Simulation summary

With HSE06, we obtain for wurtzite AlP in P63mc a computed E_g of 2.66 eV. Experimentally, AlP (F-43m) has a band gap of 2.45 eV (300 K, indirect absorption edge). With DD-r²SCANH with spin-orbit coupling, we obtain for orthorhombic Cs4OCl2 in Cmmm a computed E_g of 4.13 eV. With r2SCAN, we obtain for trigonal Hg-Pb compound HgPb2 in P-3m1 a computed E_g of 0.00 eV. Calculations on monoclinic MgZn4InAlO8 in Pm with HSE06 yield a computed E_g of 2.94 eV. With HSE06, we obtain for Cs2ZnPb in Cmcm a computed E_g of 0.62 eV. Calculations on orthorhombic MgCo2Ti9I6 (magnesium cobalt titanium iodide) in Pmm2 with r2SCAN yield a computed E_g of 0.00 eV. Calculations on orthorhombic TiGe7O16 in Cmmm with HSE06 yield a computed E_g of 3.24 eV. Calculations on AuOCl in R-3 with HSE06+D3 yield a computed E_g of 2.45 eV. Calculations on rhombohedral MgSi(BO3)2 in R-3 with DD-r²SCANH yield a computed E_g of 10.01 eV. Calculations on rhombohedral SnGe2Si5 in R-3m with HSE06 yield a computed E_g of 0.49 eV. Calculations on IrB in F-43m with HSE06 (remark: without spin-orbit coupling) yield a computed E_g of 0.44 eV. With HSEsol, we obtain for TcAlSi in P4/nmm a computed E_g of 1.36 eV. Calculations on trigonal Bi2Sn2Te2S3 in P-3m1 with HSE06+D3 yield a computed E_g of 0.16 eV. With optB86b-vdW, we obtain for rhombohedral gallium(III) sulfide in R-3m a computed E_g of 0.10 eV. In experiments on Ga2S3 (Cc), the band gap is 3.2 eV. Calculations on rhombohedral AgNbS2 (silver niobium sulfide) in R3m with HSE06 yield a computed E_g of 0.33 eV. Calculations on rhombohedral Li6LaSb3 (lithium lanthanum antimonide) in R-3m with HSE06 yield a computed E_g of 0.53 eV. With G0W0 with spin-orbit coupling, we obtain for rhombohedral Zn4InPTe4 in R3m a computed E_g of 1.43 eV. With r²SCANh, we obtain for InAl2As3 in P-4m2 a computed E_g of 1.89 eV. Calculations on tetragonal Ag2ZnO2 (silver zinc oxide) in P4_12_12 with HSE06 yield a computed E_g of 1.31 eV. Calculations on trigonal Fe2RuS6 (iron ruthenium sulfide) in P-3 with TASK yield a computed E_g of 0.88 eV. With HSE06, we obtain for cubic LiCuS (lithium copper sulfide) in F-43m a computed E_g of 2.31 eV. As measured, LiCuS (phase not stated) has an optical gap of 2.5 eV (assuming forbidden direct transition, sputtered film, optical transmission and reflection). Calculations on cubic K3BaMg8Ga3F24 in Pm-3m with r2SCAN yield a computed E_g of 4.91 eV. With r2SCAN, we obtain for orthorhombic TaGeAs in Pnma a computed E_g of 0.00 eV. Calculations on monoclinic AgAuSe2 (silver gold selenide) in C2/m with r²SCAN+rVV10 yield a computed E_g of 0.00 eV. Calculations on hexagonal KUS3 (potassium uranium sulfide) in P6_3/mmc with HSE06 yield a computed E_g of 1.69 eV. Calculations on Ga3AlP4 in I-42m with HSE06 yield a computed E_g of 2.29 eV. With r2SCAN, we obtain for W2B in I4/mcm a computed E_g of 0.00 eV. Experiment gives it a band gap of 0 eV (a metal, no gap). Calculations on Tl3LaIn6Sn6Te18 in R32 with HSE06 yield a computed E_g of 0.71 eV. Calculations on rhombohedral indium monosulfide in R3m (start: r²SCAN) with GW (G0W0 from r²SCAN) yield a computed E_g of 1.82 eV. Experimentally, InS (β, orthorhombic, Pnnm) has a band gap of 2.07 eV (indirect). Calculations on triclinic OsMo2Te4 (osmium molybdenum telluride) in P-1 with r²SCAN+rVV10 yield a computed E_g of 0.41 eV. With r2SCAN, we obtain for RhSnSbO6 in Cmmm a computed E_g of 0.78 eV. Calculations on Cs3TaO4 in P-43m with PBE0 yield a computed E_g of 4.36 eV.